First-principles data

HSEsol+SOC predicts that monoclinic Cu2ZnGeS2Te2 [C2] ((001)-plane biaxial strain: +1.2%) has a computed E_gap of 0.9 eV.
GGA-PBEsol predicts that monoclinic ordered Hf0.25Zr0.25Ti0.5NiSi [Cm] (+2.4% strain applied along the [100] axis) has a computed E_gap of 0.0 eV.
HSE12 gives tetragonal Hf2RuGe2 [P4/mbm] a computed E_gap of 0.0 eV.
r²SCAN gives rhombohedral La3Au3Bi2AsH3 [R3] a computed E_gap of 0.7 eV.
DFT-LDA gives omega-phase Ti (+3.6% [11-20]/[1-100] shear strain) a computed E_gap of 0.0 eV. When unstrained Ti (P63/mmc) is measured, the band gap is 0 eV (a metal, no gap).
revPBE0 gives tetragonal AgHg2GaTe4 [I-42m] ((001)-plane biaxial strain: -0.75%) a computed E_gap of 1.2 eV.
r²SCAN gives tetragonal LaY3Ag2 [P4/mmm] (+2.4% strain applied along the [110] axis) a computed E_gap of 0.0 eV.
HISS gives rhombohedral CuSnBi [R-3m] (P = 1.5 GPa) a computed E_gap of 0.0 eV.
RS-DDH gives tetragonal SrPbMo2O8 [I-4] (-1.6% strain applied along the [001] axis) a computed E_gap of 4.9 eV.
SCAN gives β-CsPbBr3 ((001)-plane biaxial strain: -1.2%) a computed E_gap of 2.1 eV.
r²SCAN+SOC gives tetragonal VCoGe2 [P4/nmm] ((001)-plane biaxial strain: -0.5%) a computed E_gap of 0.0 eV.
HSE06+D3 gives monoclinic W2TiS5Te [Cm] ((001)-plane biaxial strain: -1%) a computed E_gap of 0.8 eV.
r²SCAN+D3(BJ) predicts that C6H8N10O10 [P-1] (+1% biaxial strain in the (001) plane) has a computed E_gap of 2.6 eV.
M06-SX predicts that orthorhombic InTaO4 [Cmcm] ((001)-plane biaxial strain: -1.6%) has a computed E_gap of 5.1 eV.
HSE gives hexagonal NpCl3 [P6_3/m] a computed E_gap of 3.1 eV.
HSE06@PBE predicts that monoclinic WSSe [Pm] has a computed E_gap of 1.4 eV. When WSSe (P3m1) is measured, the optical gap is 1.84 eV (film, 1 layer, photoluminescence band centre).